With PBEsol, we obtain for Sc2Co3Ga (P63/mmc, No. 194) an a-axis lattice constant of 4.970 Å, a lattice parameter c of 7.616 Å, a calculated density of 6.858 g/cm3, a mean nearest-neighbour distance of 2.507 Å and an average nearest-neighbor distance around Ga (CN = 6) of 2.425 Å.
With r2SCAN, we obtain for Ta substituting for Zr (next to 1 B and 5 N) in Zr5BN4 (I4/m) (1 in 15) an a-axis lattice constant of 7.334 Å, a lattice parameter c of 4.617 Å, a mean distance between the dopant and its 6 nearest neighbours of 2.262 Å and an atomic volume change ΔΩ/Ω0 of -0.975 %.
With r2SCAN, we obtain for Cr-site vanadium in CrN (I4/mmm, No. 139) (1 in every 16 substituted) an a-axis lattice constant of 2.939 Å, a lattice parameter c of 4.143 Å, a mean distance between the dopant and its 6 nearest neighbours of 2.087 Å and an atomic volume change ΔΩ/Ω0 of -0.066 %.
With r2SCAN, we obtain for Cd6S2Se3Te (Cm, No. 8) an a-axis lattice constant of 15.99 Å, a b-axis lattice constant of 4.332 Å and a lattice parameter c of 10.30 Å.
Calculations on V2CrCo (P4/mmm, No. 123) with PBEsol yield an a-axis lattice constant of 2.874 Å and a lattice parameter c of 5.664 Å.
Calculations on SrYCuSe3 (P21/m, No. 11) with r2SCAN yield an a-axis lattice constant of 8.558 Å, a b-axis lattice constant of 4.078 Å and a lattice parameter c of 9.028 Å.
With r2SCAN, we obtain for In5P3AsSb (Cm) an a-axis lattice constant of 14.23 Å, a b-axis lattice constant of 4.296 Å and a lattice parameter c of 10.53 Å.
With r2SCAN, we obtain for In substituting for Ag in LaPd4Ag2 (I4/mmm) (1 in 8) an a-axis lattice constant of 6.864 Å, a lattice parameter c of 5.453 Å, a mean distance between the dopant and its 10 nearest neighbours of 2.806 Å and an atomic volume change ΔΩ/Ω0 of 0.620 %.
With r2SCAN, we obtain for CsIn3 (F222, No. 22) an a-axis lattice constant of 10.08 Å, a b-axis lattice constant of 10.08 Å and a lattice parameter c of 16.92 Å.
With r2SCAN, we obtain for Fe substituting for Sn in Ba3Sn2O7 (I4/mmm) (1 in 4) an a-axis lattice constant of 4.123 Å, a lattice parameter c of 21.32 Å, a mean distance between the dopant and its 6 nearest neighbours of 1.979 Å and an atomic volume change ΔΩ/Ω0 of -2.343 %.
Calculations on V5Mo4 (I4/mmm, No. 139) with r2SCAN yield an a-axis lattice constant of 9.154 Å, a lattice parameter c of 3.053 Å, a calculated density of 8.289 g/cm3, a mean nearest-neighbour distance of 2.635 Å and a shortest interatomic distance d_min of 2.627 Å.
Calculations on Au5AgGa (P4/mmm, No. 123) with r2SCAN yield an a-axis lattice constant of 4.206 Å and a lattice parameter c of 7.126 Å.
Calculations on S substituting for Ni (site 1 of 2) in SrNi4O8 (R-3m) (1 in 8) with PBEsol yield an a-axis lattice constant of 5.651 Å, a lattice parameter c of 17.10 Å, a mean distance between the dopant and its 6 nearest neighbours of 1.698 Å and an atomic volume change ΔΩ/Ω0 of -2.693 %.
Calculations on a K_{Sr} center in SrMgH4 (Cmc21, No. 36) (K doping level: 25%) with r2SCAN yield an a-axis lattice constant of 3.996 Å, a b-axis lattice constant of 13.37 Å, a lattice parameter c of 5.582 Å, a mean distance between the dopant and its 10 nearest neighbours of 2.768 Å and an atomic volume change ΔΩ/Ω0 of 0.259 %.
Calculations on pyrite-type GeN2 with r2SCAN yield an a-axis lattice constant of 4.678 Å. Measurements on it find a = 4.67 Å.
With r2SCAN, we obtain for Ti3GaC (P4/mbm, No. 127) an a-axis lattice constant of 5.831 Å, a lattice parameter c of 4.186 Å, a calculated density of 5.259 g/cm3, a mean nearest-neighbour distance of 2.218 Å and a shortest interatomic distance d_min of 2.076 Å.